Simulation summary

compound  symmetry  case  functional  remark  volume per atom [A^3/atom]  lab value
Si5GeSn4  R3m  at 4 GPa  PBEsol  -  24.4  -
trigonal CaAl2C2  P-3m1, no. 164  biaxial ε_∥ = -2.4%, (0001) plane  PBEsol  -  12.3  -
Sr2Pt3Zn  R-3m  -  PET-MAD-S 1.6 (machine-learned potential)  -  19.9  -
chalcopyrite GaAlP2  -  biaxial ε_∥ = -1.5%, (001) plane  PBEsol  -  19.9  -
monoclinic Mg2CoZn2Cu  C2/m, no. 12  -  PET-OMat-S (machine-learned potential)  -  14.9  -
trigonal BaInP  P3m1, no. 156  -  r²SCAN  -  31.5  -
orthorhombic ZnSe  Pmmn, no. 59  -  PBEsol  -  24.4  ZnSe (F-43m): volume 22.55 Å³/atom (diffraction)
NaBiHf2O6  R3  -  r²SCAN  -  13.4  -
monoclinic InAl3P2As2  Cm, no. 8  -  PBEsol  -  22.8  -
ZrPb3O8  C222  -  PBEsol  -  15.7  -
rhombohedral V3Mo3Si2  R32, no. 155  -  LDA  -  13.2  -
chalcopyrite ZnGeP2  I-42d  -  LDA  -  19.4  volume 20.05 Å³/atom (diffraction)
tetragonal IrPtNi2Si2  P4mm, no. 99  -  HSE06  -  12.3  -
hexagonal YAu2Zn3  P6/mmm, no. 191  -  LDA  -  17.0  -
hexagonal Pd2Ge  P-62m, no. 189  biaxial ε_∥ = -3%, (0001) plane  LAK  -  15.9  -
As2OSeS  P1  -  r²SCAN  doubtful: the cells may differ in a second way, such as a distortion that only some of them made, so their differences needn't come from the stated change  23.0  -
L12 Pd3Cu  -  -  HSE06  -  14.2  -
tetragonal YInOSe2  P4/nmm, no. 129  -  MACE-MPA-0 (machine-learned potential)  -  22.0  -
Ti4C2GeSn  P-6m2  -  SevenNet-l3i5 (machine-learned potential)  -  14.2  -
MoAl  Pmma  -  MACE-MPA-0 (machine-learned potential)  -  15.1  -
AuSnSb2  Cmmm  -  TM  -  24.8  -
tetragonal HfTa2Mo  P4/mmm, no. 123  -  WC  -  18.0  -
CdThBr6  C2/m  -  rVV10  -  33.8  -
tetragonal MgIrZn2  I-4m2, no. 119  -  r²SCAN  -  14.4  -
orthorhombic TiMo5IrAg  Pmm2, no. 25  -  PBEsol  -  15.3  -
tetragonal Rh2ZnIn  P4/mmm, no. 123  biaxial ε_∥ = +2%, (110) plane  mBEEF  -  15.1  -
Mg2AuGaSe4  I-42m  at 2 GPa  HSE06  -  24.6  -
tetragonal NbO  P4/nmm, no. 129  -  optPBE-vdW  -  11.9  NbO (Pm-3m): volume 12.44 Å³/atom (diffraction)
orthorhombic Sc2S2Se  Immm, no. 71  -  PBEsol  -  21.9  -
hexagonal Ag2B  P63/mmc, no. 194  -  PET-OMat-S (machine-learned potential)  -  14.4  -
Ba2IrO4  I4/mmm  -  MACE-MPA-0 (machine-learned potential)  -  16.0  -
tetragonal Li3UO4  I4/mmm, no. 139  -  MACE-MPA-0 (machine-learned potential)  -  10.8  -